Simulation summary

Task: estimate the PBEsol+D3(BJ) result for cubic Mg2Si (biaxially strained by +1.5% in the (110) plane) (remark: without LO-TO splitting).
Answer: top optical phonon 299 cm⁻¹
Experimentally, unstrained Mg2Si (Fm-3m) has a highest zone-centre phonon of 266.9 cm⁻¹ (300 K, infrared-active TO mode).

Task: estimate the PBEsol result for 4H-ZnS [P6_3mc] (+2% [11-20] uniaxial strain) (remark: without LO-TO splitting).
Answer: top optical phonon 335 cm⁻¹
In experiments on unstrained ZnS (F-43m), the highest zone-centre phonon is 276.9 cm⁻¹ (inelastic neutron scattering at room temperature).

Q: What does HSE06 give for ZnAl2O4 spinel [Fd-3m] (remark: without LO-TO splitting)?
A: The top optical phonon is 784 cm⁻¹.
When it is measured, the highest zone-centre phonon is 758 cm⁻¹ (single crystal, Raman).

Q: What does PET-OMAD-S (machine-learned potential) give for diamond (C) (remark: without LO-TO splitting)?
A: The top optical phonon is 1273 cm⁻¹.
Experiment gives it a highest zone-centre phonon of 1332 cm⁻¹ (diamond, single crystal, T2g, Raman).

Task: estimate the r2SCAN result for TiS2 [Pa-3] (remark: without LO-TO splitting).
Answer: top optical phonon 328 cm⁻¹

Q: What does HSEsol give for RhPd2Sn [P4/mmm] (on the lattice of RhNi2Sn) (remark: without LO-TO splitting)?
A: The top optical phonon is 306 cm⁻¹.

Q: What does LDA give for Cs2SiCl4Br2 [I4/mmm] (remark: without LO-TO splitting)?
A: The top optical phonon is 427 cm⁻¹.

Q: What does HSE06 give for GaAl3P3Sb [Cm] (at 4 GPa) (remark: without LO-TO splitting)?
A: The top optical phonon is 456 cm⁻¹.